DFT results

sodium ferrate(V) (Na₃FeO₄) [I4/mmm, No. 139]
functional: r²SCAN
remark: not the ground state
maximum site-projected spin moment: 3.042 μB

CrVO4-type PVO4 [Cmcm], spins up-down-up-down
functional: optPBE-vdW
maximum site-projected spin moment: 1.819 μB
ΔE vs. the state converged from a ferromagnetic initial guess: -31.82 meV per V atom
expt.: PVO4 (Cmcm): ordered moment 0.8 μB (for V, 2 K, neutron powder diffraction)